DFT results

According to PET-OMat-S (machine-learned potential), InAuSn [#216] has a lowest optical-branch frequency at the BZ center (negative for an imaginary mode) of 100.6 cm⁻¹.

At the WC level, Cs₂RbAsF₆ [#225] (+1.6% strain applied along the [110] axis) shows a strain energy per atom of 0.129 meV per atom and a uniaxial normal stress (compression negative) of 0.150 GPa.

According to PET-MAD-S 1.6 (machine-learned potential), Sc₂S₂Se [#71] (+1% strain applied along the [001] axis) has an average volume per atom of 23 Å3/atom.

According to PBEsol, CaZrSn₂O₇ [#5] (in the CaZrTi₂O₇ lattice) has a lowest optical-branch frequency at the BZ center (negative for an imaginary mode) of -67.44 cm⁻¹, a mean high-frequency relative permittivity of 3.943 and a mean long-wavelength refractive index of 1.986.

At the PBEsol level, CdZnSnSe₄ [#82] (-1% isotropic strain within the (001) plane) shows a lowest optical-branch frequency at the BZ center (negative for an imaginary mode) of 56.92 cm⁻¹.

At the PET-OMAD-S (machine-learned potential) level, Ag₂Al₂Se₃Te [#5] (-3% equibiaxial strain in (001), other strain components zero) shows a strain energy per atom of 18.11 meV per atom and an average in-plane stress (tensile positive) of -3.984 GPa.

According to HSE06, ScPtZn [#63] has an E_f of -1.1 eV atom⁻¹.

According to r2SCAN, Be₂Zn₃Se₄Te [#160] (-3% isotropic strain within the (112̄0) plane) has a lowest optical-branch frequency at the BZ center (negative for an imaginary mode) of 39.68 cm⁻¹.

According to PET-OMAD-S (machine-learned potential), ordered Si₀.₅Ge₀.₅C [#115] has a bulk modulus of 195 GPa.

According to HSE06, Na2YBiSe4 [P2/m] has a theoretical E_g^dir of 2.454 eV.

At the r2SCAN level, LiSnGaF6 [P312] shows an average volume per atom of 13 Å3/atom.

At the r2SCAN level, WRh [#51] (+2.4% isotropic strain within the (010) plane) (remark: without LO-TO splitting) shows a top zone-centre optical mode of 191 cm⁻¹.

At the HSE06 level, NiAgCu₃ [#44] (-1.5% isotropic strain within the (001) plane) shows a theoretical electronic band gap of 0.0 eV.

According to HSE03+SOC, Ta2Mo3Ni [R-3m] has a theoretical electronic band gap of 0.0 eV.

At the PBEsol level, CdZr₂Al [#123] shows a bulk modulus of 102 GPa.

According to PBEsol, Cs₂KPdCl₅F [#8] has an isotropic shear modulus μ (Hill approximation) of 8.08 GPa, a VRH-averaged elastic modulus E of 21.40 GPa, a Poisson's ratio (Hill) of 0.325, a v_L (polycrystal) of 2.942 km s⁻¹, a transverse sound velocity v_t of the polycrystalline aggregate of 1.498 km s⁻¹ and a Debye temperature (elastic) of 164.5 K.

According to PET-OMat-S (machine-learned potential), Ta7Al [Cmmm] has a bulk modulus of 175 GPa.

At the CHGNet 0.3.0 (machine-learned potential) level, Si₃C [#164] (+2% strain applied along the [112̄0] axis) (remark: doubtful: it relaxed to a cell whose proportions differ from the given one's by over 8%) shows a strain energy per atom of 1.768 meV per atom and a uniaxial normal stress (compression negative) of 2.599 GPa.

According to r2SCAN-L, IrPt₂Pd [#123] has an average volume per atom of 15 Å3/atom.

According to GW (G0W0 from HSE06), LiHfPtGa [#216] has a theoretical E_g^dir of 2.675 eV.

At the rVV10 level, LuHAt₂ [#194] shows an elastic constant C33 of 39.89 GPa, an elastic constant C44 of 6.67 GPa and a Poisson's ratio (Hill) of 0.290.

According to r2SCAN, ZrNi₂Si₂ [#139] has a lattice constant a of 3.749 angstrom, a cell length c of 9.647 angstrom, a theoretical density of 6.484 g/cm3, a mean nearest-neighbor separation of 2.381 angstrom, a distance from nickel to the closest atom in its first coordination shell of 2.252 angstrom and a longest center-to-vertex distance in the Ni coordination polyhedron of 2.252 angstrom. Measurements on ZrNi2Si2 (I4/mmm) find a = 3.75, c = 9.68 Å (diffraction).

At the HSE06 level, Ba₂LaNbO₆ [#87] (-1.6% strain applied along the [100] axis) shows a lowest optical-branch frequency at the BZ center (negative for an imaginary mode) of -56.56 cm⁻¹.

At the r2SCAN+rVV10+SOC level, Ti₂Zn₂Sn [#65] shows a D(E) averaged from about 0.2 eV below to about 0.2 eV above E_F of 0.656 states/eV per atom.

According to PET-OMat-S (machine-learned potential), Al₆BP₇ [#160] (remark: without LO-TO splitting) has a top zone-centre optical mode of 703 cm⁻¹.

According to PET-OMAD-S (machine-learned potential), YTa₂Ru₃ [#123] (remark: without LO-TO splitting) has a top zone-centre optical mode of 218 cm⁻¹.

According to PBEsol, ZrVSi [#129] has an average volume per atom of 16 Å3/atom. Experiment gives it a volume of 16.41 Å³/atom (diffraction).

According to optB88-vdW, HfTiN [#65] has a D(E) averaged from about 0.4 eV below to about 0.4 eV above E_F of 0.502 states/eV per atom and an alloy formation enthalpy from the P42/mnm parent compounds Ti₂N and Hf₂N of 4.766 meV per atom.

According to CHGNet 0.3.0 (machine-learned potential), L21 MnCo₂Al (+2.4% equibiaxial strain in (111), other strain components zero) (remark: without LO-TO splitting) has a top zone-centre optical mode of 284 cm⁻¹.

At the MS-B86bl level, Pd₂ZnAl [#123] shows an average volume per atom of 14 Å3/atom.

At the HSE06 level, Ga₄S₄TeSe [#44] (remark: doubtful: it includes the strain energy of another functional's geometry) shows an E_f of -0.7 eV atom⁻¹.

According to PBEsol, NH₄I [#44] (in the NH₄At lattice) has a lowest optical-branch frequency at the BZ center (negative for an imaginary mode) of -84.10 cm⁻¹, a mean high-frequency relative permittivity of 2.828 and a mean long-wavelength refractive index of 1.681. Experiment gives unstrained NH4I (cubic, Fm-3m) a refractive index of 1.7031 (at 589 nm, 298 K).